Crystal  Space group  Case  experiment  Method  Volume [Å³/atom]
cubic antiperovskite SnBa3O  -  under biaxial strain of +1.2% in the (110) plane  unstrained SnBa3O (Pm-3m): volume 32.34 Å³/atom (diffraction)  MACE-MPA-0 (machine-learned potential)  33.7
Bi2Te3  Imm2, No. 44  -  Bi2Te3 (R-3m): volume 33.95 Å³/atom (diffraction)  vdW-DF-C09  34.7
AlCuAgLu  F-43m, No. 216  -  -  r2SCAN meta-GGA  17.4
SrAg2O2  P-3m1, No. 164  -  -  DFT-LDA  14.8
Au2LaO4  I4_1/a, No. 88  -  -  DFT (PBEsol)  13.8
75R-SiC  -  -  volume 10.36 Å³/atom (diffraction)  PET-OMAD-S (machine-learned potential)  10.4
Ga4InN2As3  R3m, No. 160  -  -  mBEEF  19.1
In7GaAs4Bi4  Pm  +1% uniaxial strain along [010]  -  PET-OMAD-S (machine-learned potential)  32.2